{"compound": "CdAl2SnO6", "space_group": "P-3m1", "system": "+0.75% biaxial strain in the (0001) plane", "method": "r²SCAN+D3(BJ)", "remark": "without LO-TO splitting", "highest zone-center phonon frequency [cm⁻¹]": 916}
{"compound": "Pb2SnTiO6", "space_group": "P4mm, no. 99", "method": "PBE", "volume [Å³ per atom]": 14}
{"compound": "Fe7Si4", "space_group": "P-6m2, no. 187", "method": "AM05", "density of states within about 0.4 eV of the Fermi level [states/eV per atom]": 0.927, "spin polarisation near the Fermi level [%]": -29.10, "largest spin moment on one atom [μB]": 2.129}
{"compound": "Cs2SnGeBr3Cl3", "space_group": "Pmmm", "system": "+3% biaxial strain in the (001) plane", "method": "PBEsol", "remark": "doubtful: the gap is so narrow that the bands may be inverted", "hole mass (harmonic mean over directions) [m_e]": 0.053}
{"compound": "ordered LiGa0.5Al1.5", "space_group": "Pmmm, no. 47", "method": "PET-OMat-S (machine-learned potential)", "volume [Å³ per atom]": 18}
{"compound": "ordered Zr0.125Ti0.875Si", "space_group": "Amm2, no. 38", "method": "PBEsol", "formation energy [eV per atom]": -0.6}
{"compound": "KFeO2", "space_group": "Fd-3m, no. 227", "method": "PBEsol", "remark": "not the ground state", "formation energy [eV per atom]": -1.2, "lab value": "KFeO2 (Pbca): formation enthalpy = -691 kJ/mol (298 K, thermochemical tables)"}
{"compound": "Na2HPO4", "space_group": "P21, no. 4", "system": "[010] axis strained uniaxially by -1%", "method": "PBEsol", "computed band gap [eV]": 4.8}
{"compound": "Sc4In3N7", "space_group": "R-3m, no. 166", "system": "R-3m-ordered, unlike-pair fraction 29%", "method": "r²SCAN", "computed band gap [eV]": 1.4}
{"compound": "HfVTi2O8", "space_group": "Cmmm, no. 65", "system": "[100] axis strained uniaxially by +1.6%", "method": "PBEsol", "largest spin moment on one atom [μB]": 0.861, "energy relative to the unstrained cell [meV/atom]": 3.090, "uniaxial stress, positive in tension [GPa]": 6.049}
{"compound": "SnP3", "space_group": "R-3m", "system": "+3% uniaxial strain along [0001]", "method": "PBE", "lattice constant a [Å]": 7.415, "lattice constant c [Å]": 11.09, "density [g/cm³]": 3.992, "mean distance to the nearest neighbour [Å]": 2.350, "shortest distance from Sn to its first shell of neighbours [Å]": 2.708, "longest distance from Sn to its first shell of neighbours [Å]": 3.016, "lab value": "unstrained SnP3 (R-3m): density = 4.1 g/cm³ (273 K); unstrained SnP3 (SnP3 type, R-3m): a = 7.378, c = 10.512 Å (hexagonal axes)"}
{"compound": "RbLaSn2O6", "space_group": "I-42m, no. 121", "method": "LDA", "mean electron effective mass [electron masses]": 0.33}
{"compound": "LiRuCd2", "space_group": "Fm-3m, no. 225", "method": "PET-OMat-S (machine-learned potential)", "formation energy [eV per atom]": 0.1}
{"compound": "ordered In0.2Al0.8P", "space_group": "R3m, no. 160", "method": "PET-OMAD-S (machine-learned potential)", "elastic constant C44 [GPa]": 33.62, "Poisson's ratio (Hill average)": 0.288, "Vickers hardness (empirical estimate) [GPa]": 5.856, "longitudinal speed of sound in a polycrystal [km/s]": 6.663, "transverse speed of sound in a polycrystal [km/s]": 3.637, "elastic Debye temperature [K]": 435.0}
{"compound": "LuAuSn", "space_group": "F-43m, no. 216", "system": "[001] axis strained uniaxially by -0.8%", "method": "PET-OMAD-S (machine-learned potential)", "volume [Å³ per atom]": 24, "lab value": "unstrained LuAuSn (F-43m): volume = 23.58 Å³/atom (diffraction)"}
{"compound": "C", "space_group": "R-3m, no. 166", "system": "(0001) biaxial strain, ε = +0.8%", "method": "LDA", "lowest optical phonon at the zone centre (negative if imaginary) [cm⁻¹]": 31.85}
{"compound": "SnSi5", "space_group": "C2/m, no. 12", "system": "(100) biaxial strain, ε = -3%", "method": "GFN1-xTB (tight binding)", "volume [Å³ per atom]": 22}
{"compound": "ZrVN2", "space_group": "P-6m2, no. 187", "method": "TPSS", "density of states within about 0.2 eV of the Fermi level [states/eV per atom]": 0.502}
{"compound": "KZnP", "space_group": "P63/mmc, no. 194", "system": "(0001) biaxial strain, ε = +2%", "method": "PBE+D4", "remark": "without LO-TO splitting", "highest zone-center phonon frequency [cm⁻¹]": 305}
{"compound": "Si4CSn3", "space_group": "Pm, no. 6", "system": "uniaxial ε_[010] = +3%, ε_⊥ = 0", "method": "LDA", "computed band gap [eV]": 0.0}
{"compound": "Y6InBN8", "space_group": "C2/m, no. 12", "method": "PET-MAD-S 1.6 (machine-learned potential)", "lowest optical phonon at the zone centre (negative if imaginary) [cm⁻¹]": 36.66}
{"compound": "rocksalt NbC", "system": "keeping the NbN lattice", "method": "PBE", "density of states within about 0.2 eV of the Fermi level [states/eV per atom]": 0.353, "mean Fermi velocity [10⁵ m/s]": 8.293, "shear modulus (Hill average) [GPa]": 225.8, "Young's modulus (Hill average) [GPa]": 560.1, "elastic constant C11 [GPa]": 791.8, "elastic constant C12 [GPa]": 143.0, "lab value": "unstrained NbC (Fm-3m): shear modulus = 167 GPa (average shear modulus), Young's modulus = 429 GPa (polycrystal, 300 K, nanoindentation); unstrained NbC (rock salt, Fm-3m): C11 = 620 GPa (single crystal), C12 = 200 GPa (single crystal)"}
{"compound": "Pb2CaMoO6", "space_group": "Fm-3m, no. 225", "method": "revTPSS", "mean electron effective mass [electron masses]": 0.70}
{"compound": "ordered Mg0.2Zn0.8S0.6Se0.4", "space_group": "R3m, no. 160", "system": "(0001) biaxial strain, ε = -2.4%", "method": "vdW-DF-cx", "mean electron effective mass [electron masses]": 0.15}
{"compound": "Ge5Si9", "space_group": "Cm, no. 8", "system": "[001]–[010] shear strain: +3.6%", "method": "GFN1-xTB (tight binding)", "remark": "doubtful: the gap is so narrow that the bands may be inverted", "hole mass (harmonic mean over directions) [m_e]": 0.254}
{"compound": "ordered Sn0.5Ge1.5SiN4", "space_group": "Pm, no. 6", "system": "[100] axis strained uniaxially by +1.6%", "method": "HSE06@PBE", "computed band gap [eV]": 3.5}
{"compound": "VMoSe2Te2", "space_group": "P3m1, no. 156", "method": "PBE+D3(BJ)", "largest spin moment on one atom [μB]": 0.806}
{"compound": "ordered In0.75Ga0.25S", "system": "nanosheet, keeping the In3GaSe4 lattice", "method": "PBEsol", "remark": "doubtful", "ionization potential [eV]": 6.2}
{"compound": "AuCu3-type LaPd3", "method": "PBEsol", "formation energy [eV per atom]": -0.8}
{"compound": "ordered Sn0.25Si0.75C", "space_group": "Amm2, no. 38", "system": "[100] axis strained uniaxially by +0.8%", "method": "PBE", "computed smallest direct gap [eV]": 1.362}
{"compound": "Cu2Co3Ni3", "space_group": "P4mm, no. 99", "method": "SevenNet-0 (machine-learned potential)", "bulk modulus [GPa]": 163}
{"compound": "cubic ZrO2", "method": "PBE+SOC", "volume [Å³ per atom]": 11, "lab value": "volume = 11.34 Å³/atom (diffraction)"}